Formula; Space group; Case; lab value; Functional; Result
As2 Zn1; I41/amd; -; As2 Zn1 (orthorhombic): density 5.08 g/cm³; r²SCAN+rVV10; "density ρ 5.31 g/cm³; cohesive energy per atom 2.72 eV per atom; density of states at the Fermi energy 0.25 per eV per atom"
Cs1 Fe1 O2; P213; -; Cs1 Fe1 O2 (Pbca): ordered moment 3.9 μB (for Fe, neutron powder diffraction); DFT-HSE06; "maximum atomic magnetic moment μ_max 3.71 μB; ferromagnetic stabilization energy relative to the lowest competing magnetic order -346.1 meV per magnetic atom"
Co1 Pd2 Si1; Pnma; (101) facet; -; DFT-r2SCAN; surface energy σ 1.55 J m⁻²
Hg1 In1 Sc1; P63/mmc; -; -; DFT-r2SCAN; "density ρ 9.07 g/cm³; cohesive energy per atom 2.67 eV per atom; density of states at the Fermi energy 0.491 per eV per atom"
O4 V3 Zn1; Pm-3m; (001) facet; -; DFT-r2SCAN; surface energy σ 1.23 J m⁻²
Sc2WCoOs4B2; P4/mbm; -; -; PBEsol, quasi-harmonic to first order; "average linear thermal expansion coefficient at 300 K (PBEsol) 6.1 ppm/°C; mean linear CTE (300–1000 K, PBEsol) 6.8 ppm/°C; average Grüneisen parameter at 300 K (PBEsol) 1.82; PBEsol thermal pressure coefficient at 300 K 5.13 MPa/K"
Cu5 S4 Y1; P-1; -; -; r²SCAN+rVV10; formation energy -0.74 eV per atom
Cd1 Fe2 O1 Te3; Pmc21; -; -; DFT-r2SCAN; bulk elastic modulus 25 GPa
O3 Se2 Te2; P212121; -; -; r²SCAN+rVV10; formation energy -0.65 eV per atom
As5 Mo1 Ti2; C2/m; -; -; r²SCAN+rVV10; formation energy -0.55 eV per atom
Ag2 Ba1 Bi2 Sr1; Pnnm; start: HSE06; -; G₀W₀@HSE06 with spin-orbit coupling; "G0W0 class margin 0.38 eV; E_inv (G0W0, negative for inverted bands) -0.64 eV; lasting inversion energy E_inv at the G_0W_0 level -0.38 eV"
Cu2 O7 P2; P21/m; -; Cu2 O7 P2 (C2/m): volume 10.91 Å³/atom (diffraction); r²SCAN+rVV10; mean atomic volume 11.3 Å^3/atom
As2 Ca3 Mg2 S2; C2/m; -; -; DFT-r2SCAN; "density ρ 2.97 g/cm³; energy above the convex hull of competing phases 114 meV atom⁻¹; cohesive energy per atom 3.98 eV per atom"
Mg1 Mo3 N6 V1; P6322; -; -; DFT-r2SCAN; "rigidity modulus 184 GPa; elastic modulus 446 GPa"
NiCoSnS4; P3m1; -; -; r²SCAN+rVV10; "density ρ 4.39 g/cm³; energy above the convex hull of competing phases 116 meV atom⁻¹; cohesive energy per atom 4.10 eV per atom; density of states at the Fermi energy 0.34 per eV per atom"
HfTiMoAu; P4/nmm; -; -; DFT-r2SCAN; bulk elastic modulus 162 GPa